Simulation summary

Pd₃Co₃Ni in I4mm / EAM (force field) / volume: 13 Å3/atom
Cu3AsSe4 in I-42m / AM05 / volume: 22 Å3/atom
Mn₆GaGe in P6̄m2 / r²SCAN / volume: 14 Å3/atom
C₃₂H₃₄N₂O₂S₂ in P1̄, at 3 GPa / LDA / volume: 7 Å3/atom [observed: C32H34N2O2S2 (P-1) at ambient pressure: volume 9.44 Å³/atom (173 K, diffraction)]
Mg₂ZnBN₃ in P6₃/mmc / TM / volume: 12 Å3/atom
CrNi3Al2 in Cmmm / SevenNet-0 (machine-learned potential) / volume: 12 Å3/atom
Mg2ZrTiO6 in R3 / GGA-PBEsol / volume: 11 Å3/atom
GaAlN₂ in Pca2₁ / PET-MAD-S 1.6 (machine-learned potential) / volume: 11 Å3/atom
InGaMgO4 in R3m, +0.8% biaxial strain in the (0001) plane / optB88-vdW / volume: 12 Å3/atom
MgCuO₂ in I4mm / LDA / volume: 13 Å3/atom
WTiSSe₃ in C2/m / r2SCAN+D3(BJ) / volume: 21 Å3/atom
C₈H₄N₂Se₂ in P2₁/c, at 1.5 GPa / MACE-MPA-0+D3(BJ) (machine-learned potential) / volume: 12 Å3/atom
Li₂RhGa in F4̄3m / N12 / volume: 13 Å3/atom [observed: volume 13.72 Å³/atom (diffraction)]
beta-SnSe in Cmcm, +1.5% biaxial strain in the (001) plane / r2SCAN+rVV10 / volume: 27 Å3/atom [observed: unstrained SnSe (Fm-3m): volume 27.27 Å³/atom (diffraction)]
Sc₂TaFe₂ in Cmmm / MACE-MPA-0 (machine-learned potential) / volume: 17 Å3/atom
Ag₂Cu₃PdSn₂ in Pm / r²SCAN / volume: 16 Å3/atom
Ba₂TlNbO₆ in R3̄, +0.8% uniaxial strain along [0001] / HSE06 / volume: 15 Å3/atom
Ba₂UAg₂S₅ in C2/m / GGA-PBEsol / volume: 24 Å3/atom
VSi2C3 in Cm / r²SCAN / volume: 11 Å3/atom
MgAl₂Nb₆C₃ in Cm, Cm order with 33% unlike pairs / r2SCAN+D3(BJ) / volume: 15 Å3/atom
K₂BrI in P4/mmm / r²SCAN / volume: 41 Å3/atom
Co₆PtGe₄ in P3m1 / PET-OMat-S (machine-learned potential) / volume: 13 Å3/atom
C₅H₄N₂O₃S₂ in P1̄ / rVV10 / volume: 11 Å3/atom [observed: volume 11.38 Å³/atom (293 K, diffraction)]
rock-salt LuBi in Fm3̄m, -0.5% uniaxial strain along [001] / WC / volume: 29 Å3/atom
Cs₂Rh₂NiS₄ in Cm / r²SCAN / volume: 26 Å3/atom
CoPdB₂ in P2₁/c, +1% uniaxial strain along [010] / GGA-PBEsol / volume: 9 Å3/atom
La₂PdNiPb₂ in P6̄m2 / GGA-PBEsol / volume: 24 Å3/atom
Sc6BC in P2/m / r²SCAN / volume: 21 Å3/atom
Mg₂Hg₂S₃Te in Pmmm / GGA-PBEsol / volume: 21 Å3/atom
Sn2S3Se in P-1, -1.2% biaxial strain in the (001) plane / rev-vdW-DF2 / volume: 24 Å3/atom
Ga₂SnGeO₇ in Cm / r²SCAN / volume: 12 Å3/atom
WAu4 in I4/m, -1% uniaxial strain along [100] / GGA-PBEsol / volume: 17 Å3/atom